optB88-vdW run on B1 FLi (remark: without LO-TO splitting) finished: highest Γ-point phonon frequency = 302 cm-1; vs experiment: highest zone-centre phonon = 305.2 cm⁻¹
RPBE run on BiITe (space group P3m1) (remark: it relaxed far from the starting structure; without LO-TO splitting) finished: highest Γ-point phonon frequency = 141 cm-1; vs experiment: highest zone-centre phonon = 150 cm⁻¹ (trigonal layered ambient-pressure phase, single crystal, polarised Raman spectroscopy)
PBEsol, harmonic, on the crystal relaxed again in that run on perovskite F3KMg (remark: without LO-TO splitting) finished: highest Γ-point phonon frequency = 461 cm-1; vs experiment: highest zone-centre phonon = 498 cm⁻¹ (cubic perovskite, highest of three infrared-active f1u modes, infrared absorption)
DFT (LDA) run on niningerite (MgS) (remark: without LO-TO splitting) finished: highest Γ-point phonon frequency = 252 cm-1; vs experiment: highest zone-centre phonon = 240 cm⁻¹ (infrared spectroscopy)
PBE+U run on rock-salt NiO (remark: without LO-TO splitting) finished: highest Γ-point phonon frequency = 349 cm-1; vs experiment: highest zone-centre phonon = 399 cm⁻¹ (at room temperature, by infrared reflectivity, on a single crystal)
PBE0 run on SSiZr (space group P4/nmm) (remark: without LO-TO splitting) finished: highest Γ-point phonon frequency = 348 cm-1; vs experiment: highest zone-centre phonon = 347 cm⁻¹ (tetragonal PbFCl-type, single crystal, 300 K, Raman spectroscopy)
revPBE+D3 run on elpasolite Cl6Cs2FeNa (remark: without LO-TO splitting) finished: highest Γ-point phonon frequency = 275 cm-1; vs experiment: highest zone-centre phonon = 299.7 cm⁻¹ (single crystal, 110 K, polarised Raman scattering)
vdW-DF2 run on NaCl-type SnTe (remark: negative for an imaginary frequency, so the structure is unstable in this method; without LO-TO splitting) finished: highest Γ-point phonon frequency = -66 cm-1; vs experiment: zone-centre TO phonon = 25.8 cm⁻¹ (rock salt, 4 K)
BLYP run on zircon-type O4VYb (remark: without LO-TO splitting) finished: highest Γ-point phonon frequency = 846 cm-1; vs experiment: highest zone-centre phonon = 898 cm⁻¹ (Raman)
PET-OMAD, harmonic, on a structure that the potential relaxed and DFT didn't run on Be (space group P63/mmc) (remark: without LO-TO splitting) finished: highest Γ-point phonon frequency = 701 cm-1
HSE06+D3 run on Rb2ZrF6 (space group P-3m1) (remark: without LO-TO splitting) finished: highest Γ-point phonon frequency = 589 cm-1
HSEsol run on Cl4OW (space group I4) (remark: without LO-TO splitting) finished: highest Γ-point phonon frequency = 865 cm-1
DFT-HSE06 run on scheelite O4SrW (space group I4_1/a) (remark: without LO-TO splitting) finished: highest Γ-point phonon frequency = 955 cm-1; vs experiment: highest zone-centre phonon = 921 cm⁻¹ (room-temperature Raman scattering)
r2SCAN+D3 run on uranium ruthenium silicide (URu2Si2) (space group I4/mmm) (remark: without LO-TO splitting) finished: highest Γ-point phonon frequency = 432 cm-1; vs experiment: highest zone-centre phonon = 434 cm⁻¹ (body-centred tetragonal, single crystal, 300 K, Raman scattering)
r2SCAN0 run on ilmenite NiTiO3 (space group R-3) (remark: without LO-TO splitting) finished: highest Γ-point phonon frequency = 746 cm-1; vs experiment: highest zone-centre phonon = 705 cm⁻¹ (powder, Raman spectroscopy)
revTPSS run on zinc-blende AsGa (remark: without LO-TO splitting) finished: highest Γ-point phonon frequency = 259 cm-1; vs experiment: highest zone-centre phonon = 269.1 cm⁻¹ (polycrystal, 295 K, micro-Raman)